1. CaCu3PdZn2 (space group Fmm2): r2SCAN (remark: doubtful) electronic DOS in a window of about ±0.2 eV centered on the Fermi energy 0.336 states/eV per atom
2. SrCu intermetallic (space group Pm-3m): r2SCAN electronic DOS in a window of about ±0.2 eV centered on the Fermi energy 0.761 states/eV per atom, ⟨vF⟩ 6.173 10⁵ m/s, VRH shear modulus G 17.29 GPa, E_Hill 44.02 GPa, energy relative to the P63/mmc phase 179.9 meV/atom, ν (Hill average) 0.273
3. Kr (space group Fm-3m): r²SCAN+rVV10 atomic volume 43.3 A^3/atom
4. Ba3IrO6 (barium iridium oxide) (space group Fm-3m): MACE-MPA-0 (machine-learned potential) lowest zone-centre optic mode frequency (negative when imaginary) -141.0 cm⁻¹
5. TaNi intermetallic (space group Pm-3m): SG4 (remark: doubtful) ⟨vF⟩ 3.429 10⁵ m/s
6. BiTaO4 (space group Cmcm): PET-MAD-S 1.6 (machine-learned potential) atomic volume 17.6 A^3/atom [measured: BiTaO4 (Pnna): volume = 13.72 Å³/atom (diffraction)]
7. Ge7Si4C3 (space group R3m), +2.4% biaxial strain in the (0001) plane, other dimensions held: GFN1-xTB (tight binding) electronic DOS in a window of about ±0.4 eV centered on the Fermi energy 0.127 states/eV per atom
8. Cs2ThCl6 (cesium thorium chloride) (space group Fm-3m): PBEsol calculated density 3.861 g/cm³, average nearest-neighbor distance 2.910 Å, cell length a 10.69 Å, average Th-site bond length (6 nearest neighbors) 2.661 Å
9. TiGeO4 (space group I4_1/amd), constrained to the ZrGeO4 lattice: rigid-ion Morse (force field) compression modulus 146 GPa
10. MgTe (space group F-43m), +0.5% biaxial strain in the (110) plane: BLYP energy difference ΔE with respect to the unstrained lattice 0.393 meV/atom, average in-plane stress (tensile positive) 0.324 GPa
11. Ca2Al3Ga5 intermetallic (space group Amm2), (010)-plane biaxial strain: +1%: HSE06 calculated bandgap energy 0.00 eV
12. Li2MoF6 (lithium molybdenum fluoride) (space group P312), (0001)-plane biaxial strain: -0.5%: PBEsol atomic volume 11.1 A^3/atom [measured: unstrained Li2MoF6 (P42/mnm): volume = 11.21 Å³/atom (diffraction)]
13. Mn2B (manganese boride) (space group I4/mcm), uniaxial [100] strain of -3%: PBEsol atomic volume 8.5 A^3/atom [measured: unstrained Mn2B (I4/mcm): volume = 9.29 Å³/atom (diffraction)]
14. ZrFeC2 (zirconium iron carbide) (space group P4/nmm): PET-OMat-S (machine-learned potential) compression modulus 238 GPa
15. Ba2SrSn2O7 (space group I4/mmm), at 10 GPa: MS2 (remark: doubtful) hole effective mass (harmonic mean over directions) 2.515 m_e
16. V3FeAl2C2 (vanadium iron aluminum carbide) (space group P3m1): PBEsol+DMFT maximum PM-phase persistent d-shell moment 0.959 Bohr magnetons, largest equal-time local magnetic moment of any d shell 1.917 Bohr magnetons, quasiparticle mass renormalisation 1.860